{"compound": "Au5Sc", "space_group": "P-62m", "method": "SG4", "remark": "doubtful: it includes the strain energy of another functional's geometry", "E_form [eV per atom]": -0.39}
{"compound": "BiInMg (110) surface", "space_group": "F-43m", "system": "slab thickness = 5.0 Å", "method": "hybrid DFT (HSE06)", "electron affinity (EA) [eV]": 3.53}
{"compound": "CuPt7Zn", "space_group": "P312", "method": "WC", "electronic DOS in a window of about ±0.4 eV centered on the Fermi energy [states/eV per atom]": 0.863}
{"compound": "AtI7Pb4", "space_group": "Cm", "method": "DFT (r2SCAN)", "remark": "doubtful: it includes the strain energy of another functional's geometry", "E_form [eV per atom]": -0.92}
{"compound": "Al2PdZr2 (100) surface", "space_group": "P4/mbm", "system": "slab thickness = 16.2 Å", "method": "DFT-PBEsol", "electronic DOS in a window of about ±0.2 eV centered on the Fermi energy [states/eV per atom]": 0.629}
{"compound": "BaCaCdAsBi", "space_group": "Cmc21", "system": "(100) surface, 9.1 Å film", "method": "DFT-PBEsol", "electron affinity (EA) [eV]": 3.16}
{"compound": "IrSnY (001) surface", "space_group": "Pnma", "system": "slab thickness = 8.0 Å", "method": "DFT (r2SCAN)", "remark": "doubtful", "electronic DOS in a window of about ±0.2 eV centered on the Fermi energy [states/eV per atom]": 0.604}
{"compound": "Mg4Pd2Sn5", "space_group": "P2/m", "system": "cadmium on the tin site (site 2 of 3), substitution level 1/15", "method": "PET-OMat-S (machine-learned potential)", "substitutional energy [eV]": 0.06}
{"compound": "TiNi5Cu2", "space_group": "I4/mmm", "system": "(100) surface, 5.4 Å film", "method": "DFT (r2SCAN)", "work function [eV]": 4.77}
{"compound": "Zr4SiC2P", "space_group": "P-6m2", "system": "(11-20) surface, 6.7 Å film", "method": "r2SCAN+SOC", "electronic DOS in a window of about ±0.2 eV centered on the Fermi energy [states/eV per atom]": 0.506}
{"compound": "CaMg3O12", "space_group": "C2", "method": "HSE06+BSE", "binding energy E_bind of the lowest momentum-direct exciton [eV]": 2.809}
{"compound": "Al2GaInP4", "space_group": "Amm2", "method": "DD-r2SCANH", "theoretical largest gap near EF [eV]": 2.323, "theoretical occupied-unoccupied gap [eV]": 2.323}
{"compound": "Ca6O8Pt", "space_group": "Fm-3m", "method": "DFT-PBEsol", "50th-percentile optical transition energy [eV]": 7.781}
{"compound": "Fe5MnNi8Pt2", "space_group": "P1", "method": "DFT (r2SCAN)", "electronic DOS in a window of about ±0.4 eV centered on the Fermi energy [states/eV per atom]": 0.639, "DOS spin polarization near EF [%]": -52.38, "largest on-site spin moment [Bohr magnetons]": 3.660, "mixing energy relative to Fe3PtNi4 and Mn3PtNi4 in the C2/m structure [meV per atom]": 7.282}
{"compound": "CaCl6CsMn", "space_group": "C2", "system": "neutral cesium interstitial, supercell of 27 atoms", "method": "hybrid DFT (HSE06)", "theoretical largest gap near EF [eV]": 2.096, "theoretical occupied-unoccupied gap [eV]": 1.258, "total magnetization of the cell [Bohr magnetons]": 13, "largest on-site spin moment [Bohr magnetons]": 4.621}
{"compound": "Zn8SSe7", "space_group": "R3m", "system": "neutral Zn vacancy (site 8 of 8), 48-atom cell", "method": "HISS", "remark": "doubtful: the moment doesn't fit the electron count, so bands are partly filled on this k-mesh", "theoretical largest gap near EF [eV]": 2.287, "theoretical occupied-unoccupied gap [eV]": 0.000, "total magnetization of the cell [Bohr magnetons]": 1, "largest on-site spin moment [Bohr magnetons]": 0.360}
{"compound": "LiCN4H2O", "system": "boron on the carbon site in a sheet, substitution level 1/4", "method": "r2SCAN+D4", "total magnetization of the cell [Bohr magnetons]": 1, "largest on-site spin moment [Bohr magnetons]": 0.104}
{"compound": "BaAs3", "space_group": "P21/c", "system": "(010) surface, 7.8 Å film", "method": "rev-vdW-DF2", "work function [eV]": 3.90}
{"compound": "Ca6FNSi2", "space_group": "Fm-3m", "method": "DFT (r2SCAN)", "electron effective mass m* [m₀]": 0.09}
{"compound": "PoTeY2", "space_group": "P4/mmm", "method": "RPA@r2SCAN", "mixing energy relative to YPo and YTe in the Fm-3m structure [meV per atom]": 28.92}
{"compound": "Al4HfNi2Y", "space_group": "Amm2", "method": "HSE12", "electronic DOS in a window of about ±0.4 eV centered on the Fermi energy [states/eV per atom]": 0.209}
{"compound": "TiVO4", "space_group": "Pmc21", "system": "(010) surface, 8.7 Å film", "method": "BEEF-vdW", "remark": "doubtful: it includes the strain energy of another functional's geometry", "surface energy γ [J/m²]": 1.29}
{"compound": "CdZn4S2Te3", "space_group": "R3m", "system": "(11-20) surface, 6.2 Å film", "method": "DFT-PBEsol", "surface energy γ [J/m²]": 0.34}
{"compound": "Al5HfNi", "space_group": "P4/mmm", "method": "DFT (r2SCAN)", "lattice parameter a [Å]": 4.096, "c-axis length [Å]": 6.624, "mass density [g cm⁻³]": 5.559, "average nearest-neighbor distance ⟨dNN⟩ [Å]": 2.556, "Hf–neighbour distance averaged over the 12 closest atoms [Å]": 2.872}
{"compound": "InS2Sc4Se", "space_group": "P2/m", "method": "HISS", "electronic DOS in a window of about ±0.4 eV centered on the Fermi energy [states/eV per atom]": 0.333}
{"compound": "Al5LiS4Se4", "space_group": "P-42m", "method": "DFT (LDA)", "remark": "doubtful: it includes the strain energy of another functional's geometry", "E_form [eV per atom]": -1.03}
{"compound": "BeMgTe4Zn2 (11-20) surface", "space_group": "P3m1", "system": "slab thickness = 6.4 Å", "method": "r2SCAN+SOC", "remark": "doubtful: it includes the strain energy of another functional's geometry", "surface energy γ [J/m²]": 0.29}
{"compound": "Pb4S5Sn (100) surface", "space_group": "I4/m", "system": "slab thickness = 18.6 Å", "method": "DFT (r2SCAN)", "remark": "doubtful: the cells may differ in a second way, such as a distortion that only some of them made, so their differences needn't come from the stated change", "VBM depth below vacuum [eV]": 4.65}
{"compound": "Pd2SbSr", "space_group": "Pmmn", "method": "DFT-PBEsol", "electronic DOS in a window of about ±0.4 eV centered on the Fermi energy [states/eV per atom]": 0.461}
{"compound": "Co4CuRu2", "space_group": "P3m1", "system": "aluminum on the cobalt site (site 6 of 8), 12.5% Al substitution", "method": "DFT (r2SCAN)", "remark": "doubtful", "c-axis length [Å]": 28.67}
{"compound": "perovskite gadolinium manganite", "method": "DFT-PBEsol", "remark": "not the ground state", "average volume per atom [Å³/atom]": 11.1, "observed": "volume 11.59 Å³/atom (diffraction)"}
{"compound": "PtTaZn2 (110) surface", "space_group": "P4mm", "system": "slab thickness = 4.0 Å", "method": "hybrid DFT (HSE06)", "theoretical band gap [eV]": 0.00}